Task: estimate the HSE06 result for the (11-20) surface of CaGa2As2 (R-3m) (8.1 Å film).
Answer: calculated band gap 0.74 eV

Task: estimate the LDA result for the (001) face of monoclinic WMo (P2<sub>1</sub>/m) (5.2 Å film).
Answer: calculated band gap 0.00 eV

Task: estimate the HSE06@PBE result for an isolated sheet of orthorhombic In<sub>2</sub>O<sub>2</sub>ClBr (Pmm2) (2 layers).
Answer: calculated band gap 3.14 eV

Task: estimate the rev-vdW-DF2 result for sulfur replacing nitrogen (SN) (site 1 of 2) in hexagonal BN (boron nitride) (P-6m2) (1 in 18) (remark: doubtful: the cell's symmetry or starting geometry may have kept it from a lower structure).
Answer: net spin moment of the cell 0.369 μB and largest spin moment on one atom 0.035 μB

Q: What does PBE give for cobalt replacing iron (CoFe) in β-iron monoboride (6.25% Co)?
A: The density of states within about 0.4 eV of the Fermi level is 0.767 states/eV per atom, the spin polarisation near the Fermi level is -61.60 %, the net spin moment of the cell is 17.43 μB and the largest spin moment on one atom is 1.370 μB.

Task: estimate the r²SCAN+rVV10 result for the (111) surface of Ir2P (Fm-3m) (6.5 Å film).
Answer: work function 4.99 eV

Task: estimate the PBE result for hexagonal HfSiO<sub>4</sub> (hafnium silicate) (P6<sub>3</sub>mc).
Answer: formation energy -3.04 eV/atom
Measurements on HfSiO4 (I41/amd) find a formation enthalpy of -2050 kJ/mol (powder, 298 K, drop solution calorimetry).

Q: What does PBE give for hexagonal MoSiC<sub>2</sub> (P6<sub>3</sub>mc)?
A: The lattice constant a is 3.114 Å and the lattice constant c is 11.18 Å.